DFT results

| Crystal | Symmetry | System | Method | Remark | Result | expt. |
|---|---|---|---|---|---|---|
| Al7Ga2P3As6 | Cm | -1.5% uniaxial strain along [100] | PBEsol | - | calculated minimum direct band gap 1.600 eV | - |
| SrGa2 | P6/mmm | - | r2SCAN | without LO-TO splitting | top zone-centre optical mode 220 cm^-1 | - |
| MnP-type NiSi | - | pressure: 6 GPa | r2SCAN | - | unit-cell parameter a 5.070 Å; b-axis lattice constant 3.319 Å; lattice parameter c 5.480 Å; density 6.253 g/cm³; mean nearest-neighbor separation 2.247 Å; shortest Si–neighbor distance in the first coordination shell 2.247 Å | NiSi (Pnma): a = 5.15, b = 3.35, c = 5.6 Å (powder, X-ray diffraction, on the paper's own axes); NiSi (Pnma) at ambient pressure: density 5.927 g/cm³ (X-ray) |
| AuCuSn2 | P-3m1 | -3.6% uniaxial strain along [0001] | PBEsol | - | unit-cell parameter a 4.276 Å; lattice parameter c 5.044 Å; density 10.35 g/cm³; mean nearest-neighbor separation 2.624 Å; shortest Sn–neighbor distance in the first coordination shell 2.726 Å; longest Sn–neighbour distance in the first coordination sphere 2.821 Å | unstrained AuCuSn2 (P-3m1): a = 4.26, c = 5.269 Å (single crystal, X-ray diffraction) |
| CsSnClI2 | Pmmm | - | PBEsol | - | ΔEf -1.21 eV per atom | - |
| ScTaB4 | Pmmm | ε_biax = -1.5% in the (001) plane | PBE | - | unit-cell parameter a 3.053 Å; b-axis lattice constant 3.344 Å; lattice parameter c 5.409 Å; density 8.093 g/cm³; mean nearest-neighbor separation 1.993 Å; shortest B–neighbor distance in the first coordination shell 1.771 Å | - |
| SnSi3O8 | C2 | constrained to the GeSi3O8 lattice | LDA | - | hole effective mass (harmonic mean over directions) 2.259 m_0 | - |
| Sr2HfPbO6 | C2/m | - | PBEsol | doubtful | hole effective mass (harmonic mean over directions) 2.189 m_0 | - |
| PbCaHf2O6 | P4/mmm | - | PBE | - | V/N 14.2 Å³ per atom | - |
| KW3O9 | P6mm | +1.6% uniaxial strain along [0001] | PBE | - | V/N 14.5 Å³ per atom | - |
| MnRu2Al | I4/mmm | - | HSE06 | - | magnetization M 0.00 μB per atom | - |
| Cs2ThF6 | P-62m | - | SevenNet-0 (machine-learned potential) | - | B0 40 GPa | - |